Calculations on TiSi3O8 (P3m1, trigonal) with DFT-PBEsol yield a volume of 19 Å³/atom.

Calculations on Ga8Te2Se3S3 (Cm, monoclinic) with rev-vdW-DF2 yield an electron effective mass of 0.14 m_e.

Calculations on delta′-Ti2N ((100) in-plane biaxial strain of -0.5%) with DFT (LDA) yield a density of states within about 0.2 eV of the Fermi level of 0.433 states/eV per atom.

Calculations on CdZnSe2 (P3m1, trigonal) with Stillinger-Weber (force field) (remark: without LO-TO splitting) yield a highest zone-center phonon of 318 cm-1.

Calculations on Ge3Sn (P-4m2, tetragonal) with DFT (LDA) (remark: doubtful) yield a density of states within about 0.2 eV of the Fermi level of 0.050 states/eV per atom.

With PBE+U, we obtain for V7FeAg4O16 (Pm, monoclinic) a volume of 11 Å³/atom.

Calculations on rutile-type ZrO2 with HSE06@PBE yield a calculated smallest direct gap of 5.652 eV. Measurements on ZrO2 (monoclinic, P21/c) find a smallest direct gap of 5.3 eV (electron energy loss spectroscopy).

Calculations on TaSiCSn (Pmm2) (-1.6% biaxial strain in the (001) plane) with DFT-PBEsol yield a calculated band gap of 0.0 eV.

Calculations on Ir with DFT-PBE yield an elastic constant C44 of 258.0 GPa, a Poisson's ratio (Hill average) of 0.239, a longitudinal speed of sound in a polycrystal of 5.420 km/s, a transverse speed of sound in a polycrystal of 3.174 km/s and an elastic Debye temperature of 429.4 K. Experiment gives it a C44 of 256 GPa (single crystal, 300 K), a Poisson's ratio of 0.26 (fcc, 293 K), a longitudinal speed of sound of 5.32 km/s (polycrystal), a transverse speed of sound of 3.145 km/s (298 K, quasi-isotropic) and a Debye temperature of 420 K (cubic).

Calculations on InGaN2 (R-3m, rhombohedral) (pressure: 16 GPa) with r2SCAN+D3(BJ) (remark: without LO-TO splitting) yield a highest zone-center phonon of 662 cm-1.

Calculations on NbTi2S6 (P-3m1, trigonal) (pressure: 3 GPa) with vdW-DF-cx yield a calculated band gap of 0.0 eV.

With DFT-PBE, we obtain for Sn3GeSi2N8 (Pm, monoclinic) ((010) in-plane biaxial strain of +1.6%) a longest distance from Si to its first shell of neighbours of 1.846 Å and a strain normal to the (010) plane of -0.696 %.

Calculations on a sheet of BP with DFT-PBE yield an ionization potential of 5.3 eV.

Calculations on cubic LaAlO3 (-3% uniaxial deformation along [111]) with hybrid DFT (HSE06) yield a calculated band gap of 4.8 eV. As measured, unstrained LaAlO3 (phase not stated) has a band gap of 5.8 eV.

Calculations on VSi (Cmmm, orthorhombic) with DFT-PBE yield a density of states within about 0.2 eV of the Fermi level of 0.727 states/eV per atom and a mean Fermi velocity of 4.507 10⁵ m/s.

Calculations on C54 TiSi2 ((001)-plane biaxial strain: +2.4%, cell clamped out of plane) with PET-OMAD-S (machine-learned potential) yield an energy relative to the unstrained cell of 14.38 meV/atom and a mean in-plane stress, positive in tension of 6.594 GPa.